Within DFT (PBEsol), ScHf3C2Te2 (P3m1) is found to have a V/N of 17.2 A^3/atom.
Ag2CuSn (Fm-3m) (at 4 GPa) was studied in PET-OMat-S (machine-learned potential), where its V/N equals 17.3 A^3/atom.
tetragonal yttrium dicarbide (uniaxially strained by -2% along [110]) was studied in r2SCAN meta-GGA, where its V/N equals 13.7 A^3/atom. Experimentally, unstrained YC2 (I4/mmm) has a volume of 13.95 Å³/atom (diffraction).
Sc2SeTe2 (R-3m, rhombohedral) was studied in DFT-LDA, where its V/N equals 24.9 A^3/atom.
Within DFT (PBEsol), PdV2Si2 (P4/mbm, tetragonal) ((001) in-plane biaxial strain of -2.25%) is found to have a V/N of 13.0 A^3/atom.
HfSbTe4 (P2/m, monoclinic) was studied in r2SCAN+D3(BJ), where its V/N equals 32.1 A^3/atom.
AlGa4P5 (R3m, rhombohedral) ((0001) in-plane biaxial strain of +2.4%) was studied in r2SCAN meta-GGA, where its V/N equals 21.0 A^3/atom.
Al3GaIn3As7 (R3m, rhombohedral) was studied in PET-OMAD-S+D3(BJ) (machine-learned potential), where its V/N equals 24.3 A^3/atom.
C2H7ClN4O4Te (P-1, triclinic) was studied in rVV10, where its V/N equals 11.5 A^3/atom.
Within HSE06 hybrid DFT, Cd6SnSe5Te2 (R3m, rhombohedral) is found to have a V/N of 31.7 A^3/atom.
Within r2SCAN+D3(BJ), Zr4S5Se2Te (P3m1, trigonal) is found to have a V/N of 24.3 A^3/atom.
Within rev-vdW-DF2, ε-tellurium tetraiodide is found to have a V/N of 41.7 A^3/atom.
Mn2AlSi (I4/mmm) (no spin) was studied in DFT (PBEsol), where its V/N equals 11.3 A^3/atom.
zinc blende manganese mononitride was studied in SevenNet-0 (machine-learned potential), where its V/N equals 9.8 A^3/atom.
AlB2N2P (P3m1) was studied in BLYP, where its V/N equals 9.8 A^3/atom.
CaBeO2 (I-42d, tetragonal) ((001) in-plane biaxial strain of +1.5%) was studied in revTPSS, where its V/N equals 10.4 A^3/atom.
Hg2CdSSe2 (Imm2, orthorhombic) was studied in DFT (PBEsol), where its V/N equals 27.6 A^3/atom.
Within r2SCAN+rVV10, CoHf6Se2 (P-62m, hexagonal) (uniaxially strained by +0.8% along [1-100]) is found to have a V/N of 18.5 A^3/atom.
HgCd5S3TeSe2 (Cm, monoclinic) ((001) in-plane biaxial strain of -1.6%) was studied in r2SCAN meta-GGA, where its V/N equals 27.9 A^3/atom.
Within HSE06 hybrid DFT, AlGa4In2P7 (R3m, rhombohedral) (at p = 1.5 GPa) is found to have a V/N of 21.5 A^3/atom.
Within rVV10, CuOF (C2/m, monoclinic) is found to have a V/N of 12.4 A^3/atom.
ScNbO4 (Cmmm) (+0.8% uniaxial strain along [100]) was studied in r2SCAN meta-GGA, where its V/N equals 12.2 A^3/atom.
Within DFT (PBEsol), Pb2SnSTeSe (Cmcm) is found to have a V/N of 28.8 A^3/atom.
Within r2SCAN meta-GGA, CaVCrB6 (Imm2) (+1.6% biaxial strain in the (001) plane) is found to have a V/N of 9.6 A^3/atom.